Calculations on Pd2Ni2GeSi (P4mm, tetragonal) with MACE-MPA-0 (machine-learned potential) (remark: without LO-TO splitting) yield a highest Γ-point phonon frequency of 395 cm-1.
Calculations on RbLiZnS2 (C2/c, monoclinic) with r2SCAN yield a calculated minimum direct band gap of 3.334 eV.
With HSE06, we obtain for BaCdS2O8 (R-3) a calculated energy gap of 6.55 eV.
With PET-OMAD-S (machine-learned potential), we obtain for Sc4AsN3 (Pm-3m, cubic) a formation energy from the elements of -1.44 eV/atom.
Calculations on PtAuAl4 (P4/mmm) with r2SCAN (remark: doubtful: the k-mesh, or the interpolation on it, may be too coarse) yield a maximum zone-centre phonon frequency ω_max of the modelled cell of 338.3 cm-1.
With MACE-MPA-0 (machine-learned potential), we obtain for germanium(IV) sulfide (I41/amd, tetragonal) a volume of 21.0 Å3/atom. In experiments on GeS2 (I-42d), the volume is 22.88 Å³/atom (diffraction).
Calculations on Sc2InN3 (P-3m1, trigonal) (uniaxial strain ∥ [0001]: +0.5%) with PBEsol yield an energy relative to the unstrained structure of 0.274 meV atom⁻¹ and a uniaxial stress (tension positive) of 1.719 GPa.
Calculations on In3GaP3As (Cm, monoclinic) (+2.4% biaxial strain parallel to (001), zero out-of-plane strain) with HSE06 (remark: without LO-TO splitting) yield a highest Γ-point phonon frequency of 327 cm-1.
With AM05, we obtain for CaHfGeO5 (C2/c, monoclinic) (+2% (001) biaxial strain) a calculated minimum direct band gap of 3.783 eV.
Calculations on Ti2SSeTe2 (P3m1, trigonal) with r2SCAN+D3(BJ) yield a volumetric mass density of 5.356 g/cm³, an average nearest-neighbor distance ⟨dNN⟩ of 2.591 angstrom, an a-axis lattice constant of 3.610 angstrom, a lattice constant c of 25.38 angstrom and an avg. 1NN shell distance (Ti site) of 2.600 angstrom.
With PET-OMat-S (machine-learned potential), we obtain for Sr4GeTeI2 (P2/m, monoclinic) a minimum optical phonon frequency ω_min at the Γ point (imaginary modes negative) of 28.98 cm-1.
Calculations on MgGa2GeN4 (Pmm2, orthorhombic) with r2SCAN+D3(BJ) (remark: doubtful) yield a hole effective mass mh* harmonically averaged over directions of 1.234 mₑ.